Formula	Space group	Case	experimental value	Method	Remark	Result
rhombohedral Cd3MgSe4	R-3m, no. 166	-	-	DFT-PBEsol	-	density of states within about 0.4 eV of the Fermi level 0.252 states/eV per atom
ZrSSe	-	sheet	-	DFT-PBEsol	-	computed widest gap near the Fermi level 0.416 eV; computed gap between filled and empty levels 0.416 eV
monoclinic PbGeSi	C2, no. 5	-	-	DFT-PBEsol	-	density of states within about 0.4 eV of the Fermi level 0.303 states/eV per atom
monoclinic Nb2O5	P2_1/m, no. 11	-	Nb2O5 (phase not stated): density 4.47 g/cm³ (theoretical (fully dense))	PBE+D3(BJ)	-	lattice constant a 6.665 Å; lattice constant b 3.800 Å; lattice constant c 7.087 Å; density 4.918 g/cm³; mean distance to the nearest neighbour 1.831 Å; β of the conventional cell 90.19 °
Li	-	thin film exposing the (110) face, ~7 Å thick	-	LDA (VWN)+SOC	-	density of states within about 0.2 eV of the Fermi level 0.535 states/eV per atom
monoclinic Sc3InN4	C2/m, no. 12	-	-	PET-OMat-S (machine-learned potential)	-	volume 11.9 Å³/atom
rhombohedral K3Au3Sb2	R-3m, no. 166	neutral Sb vacancy, cell size N_atoms = 32	-	hybrid DFT (HSE06)	doubtful	net spin moment of the cell 1 μB
hexagonal AgCd	P-6m2, no. 187	-	-	DFT-PBEsol	-	lattice constant a 3.003 Å; lattice constant c 4.673 Å; density 10.02 g/cm³; mean distance to the nearest neighbour 2.909 Å; shortest distance between two atoms 2.909 Å
Mn3BiO8	R-3m	-	-	BLYP	-	largest spin moment on one atom 2.567 μB
rhombohedral Ga4AlP5	R3m, no. 160	-	-	DFT (LDA)	-	formation energy -0.45 eV/atom
tetragonal Hf2TaC3	I4/mmm, no. 139	-	-	DFT-PBE	-	volume 12.1 Å³/atom
trigonal HgZnTe2	P3m1, no. 156	(11-20) surface, thickness t = 6.8 Å	-	DFT-PBE	-	electron affinity 3.91 eV
orthorhombic tridymite (SiO2)	C222_1, no. 20	(1 1 0) surface, thickness t = 4.4 Å	SiO2 (amorphous): mean surface energy 0.26 J/m² (296 K, total surface energy (enthalpy), heat of solution)	DFT-PBE	-	surface energy 0.51 J/m2
cubic Ba3SrO4	Pm-3m, no. 221	-	-	DFT-PBE	doubtful: the cell and its end members may not have kept one structure	energy of mixing from BaO and SrO in the Fm-3m structure 34.84 meV/atom
orthorhombic AlBN2	Pmc2_1, no. 26	(0 1 0) surface, thickness t = 10.0 Å	-	DFT-PBEsol	-	ionization energy 5.31 eV
1T-PtSe2	P-3m1	sheet, 4 layers	-	PBE+D3(BJ)	-	mean distance to the nearest neighbour 2.522 Å; height between the outermost atoms 17.24 Å; mean spacing of the layers 4.878 Å
cubic CuAg3I4	P-43m, no. 215	-	-	DFT (r2SCAN)	-	mean electron effective mass 0.19 m_e
monoclinic Pb3CdTe4	C2/m, no. 12	(1 0 0) surface, thickness t = 7.3 Å	-	DFT-PBE	-	ionization energy 4.16 eV
PtPdSi2	Pm	-	-	DFT-PBEsol	-	formation energy -0.69 eV/atom
rock-salt KH	-	-	volume 23.15 Å³/atom (diffraction)	PET-OMat-S+D3(BJ) (machine-learned potential)	-	volume 21.8 Å³/atom
orthorhombic FeSbAs	Pmn2_1, no. 31	(1 0 0) surface, thickness t = 4.6 Å	-	DFT-PBEsol	doubtful: it includes the strain energy of another functional's geometry	surface energy 1.27 J/m2
lonsdaleite (C)	P63/mmc	(10-10) surface, 8.7 Å film, hydrogen-capped	-	DFT (r2SCAN)	-	ionization energy 3.12 eV
rhombohedral VAlO3	R-3, no. 148	-	-	vdW-DF2	-	largest spin moment on one atom 1.786 μB
trigonal TiSSe	P-3m1, no. 164	freestanding sheet, 2 monolayers	-	PBE+D3(BJ)	-	mean distance to the nearest neighbour 2.469 Å; height between the outermost atoms 9.175 Å; mean spacing of the layers 5.957 Å